Simulation summary

At the DD-RSH-CAM, as a correction to r2SCAN level, the (100) face of MgZnS2 in P-4m2 (remark: from the mean of two faces 0.6 eV apart) shows an electron affinity by DD-RSH-CAM of 2.90 eV and an ionisation energy by DD-RSH-CAM at the most stable face of 7.55 eV. According to DD-RSH-CAM, as a correction to r2SCAN, the (001) surface of orthorhombic BaSi2 in Pnma (remark: about 1.1 eV more on a face of like energy) has an electron affinity by DD-RSH-CAM of 1.96 eV and an ionisation energy by DD-RSH-CAM at the most stable face of 3.22 eV. Measurements on BaSi2 (Pnma) find an electron affinity of 3.2 eV (film). According to DD-RSH-CAM, as a correction to r2SCAN+rVV10, the (100) face of ZnSnF4 in C2 has an electron affinity by DD-RSH-CAM of 1.53 eV and an ionisation energy by DD-RSH-CAM at the most stable face of 7.58 eV. At the DD-RSH-CAM, as a correction to r2SCAN level, the (100) face of Ca(SCN)2 in C2/c shows an electron affinity by DD-RSH-CAM of 1.97 eV and an ionisation energy by DD-RSH-CAM at the most stable face of 8.01 eV. According to DD-RSH-CAM, as a correction to r2SCAN, the (011) face of farringtonite (Mg3(PO4)2) has an electron affinity by DD-RSH-CAM of 1.11 eV and an ionisation energy by DD-RSH-CAM at the most stable face of 11.23 eV. At the DD-RSH-CAM, as a correction to r2SCAN+rVV10 level, the (310) face of InGa2N3 in Cmc2_1 (remark: about 0.4 eV more on a face of like energy) shows an electron affinity by DD-RSH-CAM of 3.85 eV and an ionisation energy by DD-RSH-CAM at the most stable face of 6.33 eV. At the DD-RSH-CAM, as a correction to r2SCAN level, the (100) face of Zn2GaO2N in Cmc2_1 shows an electron affinity by DD-RSH-CAM of 3.48 eV and an ionisation energy by DD-RSH-CAM at the most stable face of 6.96 eV.